Computed values

crystal	symmetry	case	experiment	theory	remark	result
cubic Li$_3$Bi	-	-	band gap 0.7 eV (thermal gap)	r2SCANh	-	calculated band gap E$_g$ 1.12 eV
SbBN2	Cm	-	-	DFT-LDA	doubtful: it includes the strain energy of another functional's geometry	formation energy from the elements -0.35 eV atom⁻¹
tetragonal Cd$_2$ZnSe$_3$	I-4m2	-2% biaxial strain in the (001) plane	-	MACE-MPA-0+D3(BJ) (machine-learned potential)	-	V/N 26.4 Å3/atom
trigonal LaYIn$_2$O$_6$	P3m1	-	-	WC	-	calculated band gap E$_g$ 1.45 eV
orthorhombic ScPb$_2$TaO$_6$	Amm2	+2% biaxial strain in the (001) plane, other dimensions held	-	DFT (PBE)	-	lowest zone-center optical phonon frequency (negative if imaginary) 36.46 cm^-1
tetragonal KLaSn$_2$O$_6$	P4/mmm	+2% uniaxial strain along [001], other dimensions held	-	DFT (PBEsol)	doubtful	orientationally averaged effective hole mass (harmonic average) 2.082 m₀; elastic strain energy 4.666 meV/atom
HfSTe	P3m1	+2% uniaxial strain along [11-20]	-	PBE+D3(BJ)	-	mean transverse normal strain -0.369 %
cubic In$_4$Se$_3$S	Pm-3m	-	-	PET-OMat-S (machine-learned potential)	without LO-TO splitting	ω$_{max}$(Γ) 133 cm^-1
Au3Ag2Sn	C2/m	-	-	DFT (PBEsol)	-	V/N 17.9 Å3/atom
sinoite (Si$_2$N$_2$O)	-	-	volume 11.76 Å³/atom (diffraction)	DFT (PBE)	-	V/N 12.1 Å3/atom
tetragonal Ba$_2$ZrTiO$_6$	P4/mmm	-	-	DFT (PBEsol)	without LO-TO splitting	ω$_{max}$(Γ) 751 cm^-1
orthorhombic HfWO$_5$	Pmn2$_1$	-0.5% biaxial strain in the (010) plane	-	PET-MAD-S 1.6 (machine-learned potential)	-	V/N 14.1 Å3/atom
In2GaP3	I-4m2	-3% biaxial strain in the (110) plane	-	DFT (PBEsol)	-	V/N 22.8 Å3/atom
rhombohedral Ge$_7$C	R3	-	-	DFT-LDA	-	bulk elastic modulus 79 GPa
InSbNi2O6	R3	-3% biaxial strain in the (0001) plane	-	DFT (PBEsol)	-	total magnetic moment per atom 0.00 Bohr magnetons per atom
WZ AlAs	-	+3.6% biaxial strain in the (10-10) plane, other dimensions held	unstrained AlAs (zincblende, F-43m): band gap 2.13 eV (300 K, indirect)	HSE06@PBE	-	calculated band gap E$_g$ 1.97 eV
tetragonal NiAl$_7$	I4/mmm	-	-	MEAM (force field)	without LO-TO splitting	ω$_{max}$(Γ) 389 cm^-1
α-GeTe	-	-	Debye temperature 166 K (calorimetric, from liquid-helium-range heat capacity)	DFT (PBE)	-	Debye temperature Θ$_D$ from the average sound velocity 220.0 K
trigonal HgZnSTe	P3m1	at 6 GPa	-	hybrid DFT (HSE06)	doubtful: the step to a band edge, which was taken from another method's bands, may not hold here	calculated band gap E$_g$ 0.00 eV
tetragonal MnO$_2$	P4$_2$nm	+2% biaxial strain in the (001) plane, other dimensions held	-	DFT (PBE)	doubtful	orientationally averaged effective hole mass (harmonic average) 2.295 m₀; elastic strain energy 10.08 meV/atom
orthorhombic Pb$_2$TiSnO$_6$	Pmm2	+5.4% shear strain between [010] and [001]	-	DFT (PBEsol)	doubtful	orientationally averaged effective hole mass (harmonic average) 0.671 m₀
orthorhombic TaNbSiGe	Pmm2	at 6 GPa	-	DFT-LDA	-	calculated band gap E$_g$ 0.00 eV
WMoSe$_4$	-	freestanding sheet, +2% biaxial strain in its plane	-	DFT (PBEsol)	-	electron effective mass 0.38 m₀
PbCaTiSnO6	F-43m	-	-	MACE-MPA-0 (machine-learned potential)	without LO-TO splitting	ω$_{max}$(Γ) 783 cm^-1
rhombohedral GaAlAsSb	R3m	-	-	rev-vdW-DF2	-	lowest zone-center optical phonon frequency (negative if imaginary) 46.14 cm^-1
rutile-type SiO$_2$	-	at 8 GPa	-	LDA (VWN)	-	orientationally averaged effective hole mass (harmonic average) 1.158 m₀
TaW2Ti	Pmmm	-	-	PET-MAD-S 1.6 (machine-learned potential)	-	V/N 16.5 Å3/atom
rhombohedral Ti$_3$AlO$_6$	R3	-	-	SevenNet-l3i5 (machine-learned potential)	-	stiffness matrix element C44 62.61 GPa
PtMoSi	P-62m	at 3 GPa	-	BLYP	-	average DOS within approximately ±0.2 eV of the Fermi level 0.597 states/eV per atom
rhombohedral NbMoCSi	R3m	-3.6% biaxial strain in the (11-20) plane	-	DFT (r2SCAN)	-	average DOS within approximately ±0.2 eV of the Fermi level 0.689 states/eV per atom; Fermi velocity averaged over the Fermi surface 3.971 10⁵ m/s; elastic strain energy 29.63 meV/atom; average in-plane stress (σ$_{xx}$ + σ$_{yy}$)/2 (tensile > 0) -10.16 GPa
Hf4MoN5	R-3m	-	-	MACE-MPA-0 (machine-learned potential)	-	modulus of rigidity (Hill average) 111.6 GPa; E$_{VRH}$ 294.3 GPa; stiffness matrix element C11 420.3 GPa; stiffness matrix element C12 201.5 GPa; stiffness matrix element C13 207.5 GPa; stiffness matrix element C33 367.5 GPa
hexagonal KAs$_4$O$_6$I	P6/mmm	+1.5% biaxial strain in the (0001) plane	-	DFT (PBE)	-	relative change in the (0001) interplanar spacing -0.940 %